Calculated properties

Calculations on Li4Mn3Nb3O16Te2 (Cm) with r²SCAN0 (remark: not the ground state) yield a calculated widest gap near the Fermi level of 2.756 eV, a calculated gap between filled and empty levels of 2.756 eV and a largest spin moment on one atom of 4.589 μB.

Calculations on ordered MoS1.75Se0.25 (P3m1) with LDA (VWN) yield a calculated widest gap near the Fermi level of 0.536 eV and a calculated gap between filled and empty levels of 0.536 eV.

With DFT (LDA), we obtain for Cu_Mg in MgSc2Se4 (I41/amd) (1 in every 4 substituted) a calculated widest gap near the Fermi level of 0.564 eV and a calculated gap between filled and empty levels of 0.000 eV. Measurements on MgSc2Se4 (Fd-3m) find an optical gap of 2.3 eV (a weak edge, below a stronger one near 2.8 eV, at 295 K, from a Tauc plot of absorption, on a powder).

With PBE+U, we obtain for CuCrO2 (C2/m) a calculated widest gap near the Fermi level of 2.026 eV and a calculated gap between filled and empty levels of 2.026 eV. In experiments on CuCrO2 (R-3m), the band gap is 3.2 eV.

Calculations on Si_Al (site 2 of 3) in Al5GaSb6 (Cm) (with 20% silicon) with r²SCAN+D4 yield a calculated widest gap near the Fermi level of 0.634 eV and a calculated gap between filled and empty levels of 0.000 eV.

With PBE+D3(BJ), we obtain for InAlPSb (Pmm2) a calculated widest gap near the Fermi level of 0.259 eV and a calculated gap between filled and empty levels of 0.259 eV.

Calculations on a neutral Ti-on-Hf antisite (site 2 of 2) in Hf2ZrTiO8 (Cm) (36-atom cell) with DFT (PBE) yield a calculated widest gap near the Fermi level of 2.842 eV and a calculated gap between filled and empty levels of 2.842 eV.

Calculations on a neutral O interstitial in rutile SnO2 (P42/mnm) (under +3% of biaxial strain in the (001) plane, 24-atom cell) with HSE06@PBE yield a calculated widest gap near the Fermi level of 2.141 eV and a calculated gap between filled and empty levels of 2.141 eV. Experiment gives undoped SnO2 (P42/mnm) a band gap of 3.6 eV (bulk).

Calculations on ordered HfSn0.5Si0.5O4 (I-4m2) with PBE0@PBE yield a calculated widest gap near the Fermi level of 5.893 eV and a calculated gap between filled and empty levels of 5.893 eV.

With GFN1-xTB (tight binding), we obtain for a neutral Mo vacancy in WMoS2Se2 (P-6m2) (24-atom cell) a calculated widest gap near the Fermi level of 0.315 eV and a calculated gap between filled and empty levels of 0.000 eV. As measured, WMoS2Se2 (alloy, P63/mmc) has an optical gap of 1.74 eV (nanostructure, UV-Vis absorbance).

Calculations on neutral V_Si (site 3 of 3) in C6Si5Sn (R3) (calculated in a cell of 24 atoms) with PBEsol0 (remark: doubtful: the moment doesn't fit the electron count, so bands are partly filled on this k-mesh) yield a calculated widest gap near the Fermi level of 1.609 eV, a calculated gap between filled and empty levels of 0.000 eV, a net spin moment of the cell of 1.496 μB and a largest spin moment on one atom of 0.372 μB.

Calculations on a neutral Sc-on-La antisite in LaScAl2O6 (Imm2) (40-atom cell) with DFT (r2SCAN) yield a calculated widest gap near the Fermi level of 4.071 eV and a calculated gap between filled and empty levels of 4.071 eV.

With DFT (r2SCAN), we obtain for Si_P (site 1 of 3) in ordered GaP0.75As0.25 (Cm) (with 16.7% silicon) a calculated widest gap near the Fermi level of 1.035 eV and a calculated gap between filled and empty levels of 0.000 eV. In experiments on GaP0.75As0.25 (alloy, F-43m), the band gap is 2.12 eV (300 K, indirect, single-crystal epitaxial film, optical measurement).

With DFT (r2SCAN), we obtain for 15R-CSi (R3m) a calculated widest gap near the Fermi level of 2.333 eV and a calculated gap between filled and empty levels of 2.333 eV. When it is measured, the band gap is 3.02 eV (15R, 0 K, indirect).

Calculations on N_O in ordered Hf0.5Zr0.5O2 (I41/a) (with 12.5% nitrogen) with HSE06@PBE yield a calculated widest gap near the Fermi level of 2.142 eV, a calculated gap between filled and empty levels of 2.142 eV, a net spin moment of the cell of 1 μB and a largest spin moment on one atom of 0.272 μB.

With DFT (PBEsol), we obtain for N_O in rutile O2Ti (1 in every 16 substituted) a calculated widest gap near the Fermi level of 1.212 eV and a calculated gap between filled and empty levels of 0.393 eV. As measured, undoped O2Ti (rutile, P42/mnm) has a band gap of 3.0 eV.